crystal, space group, case, functional, remark, result, expt.
Au₂BaSn₂, "P2₁/m, monoclinic", -, BEEF-vdW, -, formation energy per atom -0.57 eV/atom, -
Cl₆Cs₂IrNa, "Fm3̄m, cubic", -, PBEsol, without LO-TO splitting, highest optical phonon frequency at Γ 336 cm⁻¹, -
Br₃Cl₃K₂Te, "Cm, monoclinic", -, MACE-MPA-0 (machine-learned potential), -, V/N 34.7 Å³/atom, -
CSiSn, "P3̄m1, trigonal", -, revTPSS, -, D(E) averaged from about 0.2 eV below to about 0.2 eV above EF 0.138 states/eV per atom, -
LaCoSb2, P4/nmm, -, r2SCAN, without LO-TO splitting, highest optical phonon frequency at Γ 225 cm⁻¹, -
La₃OZn, "Pm3̄m, cubic", with the lattice vectors of MgLa₃O, PBEsol, -, softest optical mode frequency at q = 0 (negative if unstable) 61.87 cm⁻¹, -
CNV₂W₂, "I4̄m2, tetragonal", -, PBEsol, -, formation energy per atom -0.45 eV/atom, -
As₄HgMgSn₂, "I4̄, tetragonal", -, MACE-MPA-0 (machine-learned potential), -, isotropic shear modulus μ (Hill approximation) 13.01 GPa; VRH-averaged elastic modulus E 35.71 GPa; elastic modulus C11 59.60 GPa; elastic modulus C12 42.46 GPa; elastic modulus C13 40.35 GPa; elastic modulus C33 54.18 GPa, -
ordered Mg₀.₅Zn₀.₅Te, "I4̄2d, tetragonal", ε_biax = -0.5% in the (110) plane, PET-OMAD-S (machine-learned potential), -, V/N 30.4 Å³/atom, -
Na2CdGeS4, I-42m, -, LDA, -, electron effective mass 0.48 m_e, -
CaCdMg₂O₄, "Cmmm, orthorhombic", -, v2-sregTM, -, electron effective mass 0.30 m_e, -
Au₃Bi₂Ga, "I4/mmm, tetragonal", -, SevenNet-0 (machine-learned potential), -, formation energy per atom -0.01 eV/atom, -
Ga₂Te₅, "I4/m, tetragonal", under +2.4% shear between [001] and [110], SCAN, -, calculated band-gap energy 1.19 eV, "Ga2Te5 (I4/m): smallest direct gap = 1.36 eV (film, optical absorption corrected for scattering)"
CoPtW, "Imm2, orthorhombic", -2% uniaxial strain parallel to [010], PET-OMat-S (machine-learned potential), -, softest optical mode frequency at q = 0 (negative if unstable) 116.1 cm⁻¹, -
CaLaMgO₆W, "Cm, monoclinic", -, SevenNet-0 (machine-learned potential), -, isotropic shear modulus μ (Hill approximation) 39.95 GPa; VRH-averaged elastic modulus E 107.4 GPa; ν_VRH 0.344; vL (polycrystal) 5.410 km/s; polycrystalline transverse sound velocity 2.637 km/s; θD from elastic constants 366.3 K, -
AlAsO₄, "Cmcm, orthorhombic", -, PET-OMAD-S (machine-learned potential), -, compression modulus 104 GPa, "AlAsO4 (low-quartz type, P3121): bulk modulus = 36 GPa (single crystal, single-crystal X-ray diffraction in diamond-anvil cell)"
HfIr₂Pt, "Cmmm, orthorhombic", -, rev-vdW-DF2, -, calculated band-gap energy 0.00 eV, -
AsC₂Hf₄Si, "P6̄m2, hexagonal", -, PET-OMat-S (machine-learned potential), -, isotropic shear modulus μ (Hill approximation) 99.07 GPa; VRH-averaged elastic modulus E 248.1 GPa; elastic modulus C11 262.6 GPa; elastic modulus C12 103.3 GPa; elastic modulus C13 115.7 GPa; elastic modulus C33 316.1 GPa, -
inverse perovskite InNTi₃, -, -, WC, -, D(E) averaged from about 0.4 eV below to about 0.4 eV above EF 1.098 states/eV per atom, -
Al₂BrCuSe₃, "Cm, monoclinic", -, PBEsol, -, calculated band-gap energy 1.11 eV, -
half-Heusler LiZnAs, F-43m, -1% uniaxial strain along [110], WC, -, calculated band-gap energy 0.59 eV, unstrained LiZnAs (F-43m): band gap = 1.5 eV (direct)
LiRhS₂, "P3̄m1, trigonal", under +1.5% shear between [0001] and [11̄00], r2SCAN, -, average distance from each atom to its closest neighbor 2.445 angstrom; minimum distance from Rh to its nearest neighbors 2.390 angstrom; distance from Rh to its farthest first-shell neighbor 2.395 angstrom, -
Ba₂RuSe₆Sr, "R3̄, rhombohedral", -, PBEsol, -, magnetic moment per atom 0.21 Bohr magnetons per atom, -
Cl₃HgLi, "C2/m, monoclinic", -, rVV10, -, direction-averaged hole mass mh (harmonic mean) 1.519 m_e, -